Computed values

Al3NbTi2 (space group P-3m1, #164), Sn_Al center (11-fold site), 1/18 substitution | GGA-PBEsol | density of states within about 0.4 eV of the Fermi level: 0.662 states/eV per atom
In2AlNAs2 (space group Imm2), neutral Al vacancy, 30-atom cell | GGA-PBEsol | density of states within about 0.4 eV of the Fermi level: 0.326 states/eV per atom
HfTe2 (space group P-3m1, #164), Ti_Hf center, 1/9 substitution | GGA-PBE | density of states within about 0.4 eV of the Fermi level: 0.300 states/eV per atom
PtCrSe4 (space group P-3m1, #164) | LDA | density of states within about 0.4 eV of the Fermi level: 0.379 states/eV per atom | spin polarisation near the Fermi level: 55.28 % | largest spin moment on one atom: 2.528 μB
rocksalt InSe (space group Fm-3m, #225), Al_In center, 1/16 substitution | GGA-PBEsol | density of states within about 0.4 eV of the Fermi level: 0.425 states/eV per atom
pyrite-type CuTe2, Ag_Cu center, 1/8 substitution | GGA-PBEsol | density of states within about 0.4 eV of the Fermi level: 0.613 states/eV per atom
MgTbPb (space group F-43m) | GGA-PBEsol (remark: doubtful) | density of states within about 0.4 eV of the Fermi level: 2.150 states/eV per atom | spin polarisation near the Fermi level: -79.10 %
ordered Sn0.25Si0.25Ge0.5 (space group P3m1, #156), As_Ge center (next to 1 Ge and 3 Sn), 1/18 substitution | GGA-PBEsol | density of states within about 0.4 eV of the Fermi level: 0.161 states/eV per atom
Ti2CN (space group P4/mmm, #123), Nb_Ti center (next to 2 C and 4 N), 1/16 substitution | r²SCAN | density of states within about 0.4 eV of the Fermi level: 0.303 states/eV per atom
AlNbTi2C2 (space group P3m1, #156), neutral V_Nb center (3-fold site), 48-site supercell | GGA-PBE (remark: doubtful: the average over energy may be far from the value at the Fermi level itself, and can even change the other way) | density of states within about 0.4 eV of the Fermi level: 0.383 states/eV per atom
fcc Co | revPBE | density of states within about 0.4 eV of the Fermi level: 1.076 states/eV per atom | spin polarisation near the Fermi level: -70.49 % | largest spin moment on one atom: 1.677 μB [lab value: Co (cubic close-packed (fcc), nanocrystalline, Fm-3m): ordered moment = 1.8 μB (film, 21.6 nm, for Co, 300 K, SQUID magnetometry)]
WGeSi (space group I4mm, #107), As_Si center, 1/9 substitution | GGA-PBEsol | density of states within about 0.4 eV of the Fermi level: 0.218 states/eV per atom